Calculated properties

LiCuAg6O4 (C2), As_{O}, on 1 of 8 sublattice sites by MACE-MPA-0+D3(BJ) (machine-learned potential) => substitution energy 1.62 eV
α-titanium trichloride (R-3), sheet, layer count 3 by LDA => net magnetic moment μ 0.25 μ_B/atom
PbSn4Se5 (I4/mmm), (110) face, 6.0 Å thick film by PBE (remark: doubtful: it includes the strain energy of another functional's geometry) => surface energy 0.08 J/m²
2H-calcium digermanide, In_{Ge} (site 2 of 2), on 1 of 16 sublattice sites by PBEsol => substitution energy 0.30 eV
Pd3PtGeSi3 (Pm) by PET-OMat-S (machine-learned potential) => ΔEf -0.53 eV per atom
rock salt sodium hydride, (001) face, 7.2 Å thick film by r²SCAN => surface energy 0.26 J/m²
diamond cubic tin by WC => Poisson's ratio from the Hill-averaged bulk and shear moduli 0.285, vL (polycrystal) 3.574 km s⁻¹, transverse elastic wave velocity in the polycrystal 1.960 km s⁻¹, Debye temperature ΘD from the average sound velocity 198.1 K [experiment: Debye temperature 210 K (gray); Sn (I41/amd): transverse speed of sound 1.67 km/s (polycrystal, 295 K); Sn (white, I41/amd): longitudinal speed of sound 3.3 km/s (298 K); Sn (β (white), I41/amd): Poisson's ratio 0.332]
Mg4I3Br5, sheet by PBE+D3(BJ) => computed VBM–CBM gap 4.02 eV
In2NAs (P3m1) by PBE => volume per atom 22.3 Å³ per atom
C (carbon) (Fd-3m), (111) face, H-terminated 10.3 Å slab by PBE => VBM depth below vacuum 3.58 eV
CuSb4AlTe8 (C2/m) by HSE06 (remark: doubtful: the step to a band edge, which was taken from another method's bands, may not hold here) => computed VBM–CBM gap 0.00 eV
α-MoB2 (P6/mmm) by PBEsol => volume per atom 8.6 Å³ per atom [experiment: volume 8.27 Å³/atom (diffraction)]
InGaPSb (P3m1), O_{i}^0, 36-atom host supercell by PBE => max. displacement of host atoms 0.472 Å
diamond-cubic Ge (Fd-3m) by r²SCAN => volume per atom 22.8 Å³ per atom [experiment: volume 22.64 Å³/atom (298 K, diffraction)]
orthorhombic lead(II) oxide by r²SCAN => computed smallest valence-to-conduction band gap at the same k-point 2.695 eV [experiment: PbO (P4/nmm): smallest direct gap 2.84 eV (300 K, optical absorption)]
zinc-blende GaSb (F-43m), Ge substituting for Sb, 6.25% Ge by PBEsol => computed energy gap between occupied and unoccupied states 0.000 eV
Si3CSn2 (P3m1), Bi_{Si} (next to 1 Si and 3 Sn), on 1 of 12 sublattice sites by r²SCAN => substitution energy 1.69 eV
LaLuY2O6 (Cm) by PBEsol (remark: doubtful: the cell and its end members may not have kept one structure) => LaYO3–LuYO3 mixing energy (C2/m endmembers as reference) 7.200 meV per atom
tetragonal zircon bismuth vanadate by PBEsol => crystal density 6.290 g cm⁻³, average nearest-neighbor distance 1.828 Å, lattice parameter a 7.303 Å, unit-cell parameter c 6.413 Å, avg. distance from Bi to its 8 NNs 2.439 Å [experiment: density 6.25 g/cm³ (dreyerite, X-ray), a = 7.305, c = 6.463 Å (300 K, synchrotron powder XRD)]
ZrNbCN (R3m), (11-20) face, 9.6 Å thick film by PBE (remark: doubtful: it includes the strain energy of another functional's geometry) => surface energy 2.69 J/m²
PdF2-type magnesium fluoride, (001) face, 4.9 Å thick film by r²SCAN => surface energy 0.92 J/m²
Bi2Sb2As3Br3 (Cm), sheet, thickness 1 layer by LDA (remark: doubtful) => VBM depth below vacuum 5.61 eV
ordered NbAs0.5P0.5 (Pc), (010) face, 4.8 Å thick film by r²SCAN+D3(BJ)-ATM => surface energy 2.01 J/m²
WN (tungsten mononitride) (P63mc), (10-10) face, 10.0 Å thick film by PBEsol => surface energy 1.38 J/m²